Computed values

Crystal & Space group & Case & Method & Remark & Result & experiment \\
\hline
cubic WAu7 & Im-3m & - & PET-OMat-S (machine-learned potential) & doubtful: the cell and its end members may not have kept one structure & ΔE_mix vs. Im-3m W and Im-3m Au 368.3 meV per atom & - \\
dolomite-type BaB2TiO6 & - & neutral V_B, 30-atom simulation cell & r2SCAN & - & computed largest spacing between adjacent energy levels near the Fermi level 1.823 eV; computed highest occupied to lowest unoccupied eigenvalue gap 0.666 eV & - \\
hexagonal gadolinium oxide & - & - & HSE06+D3(BJ) & doubtful: the k-points may have missed a band edge, or a crossing of bands & computed band gap Eg 5.58 eV & Gd2O3 (Ia-3): band gap = 5.4 eV (at an unstated temperature) \\
trigonal HfSiC2 & P3m1 & - & PET-OMAD-S (machine-learned potential) & - & shear modulus (VRH average) 53.88 GPa; VRH Young's modulus 145.9 GPa; c11 272.5 GPa; c12 107.0 GPa; c13 123.0 GPa; c33 245.4 GPa & - \\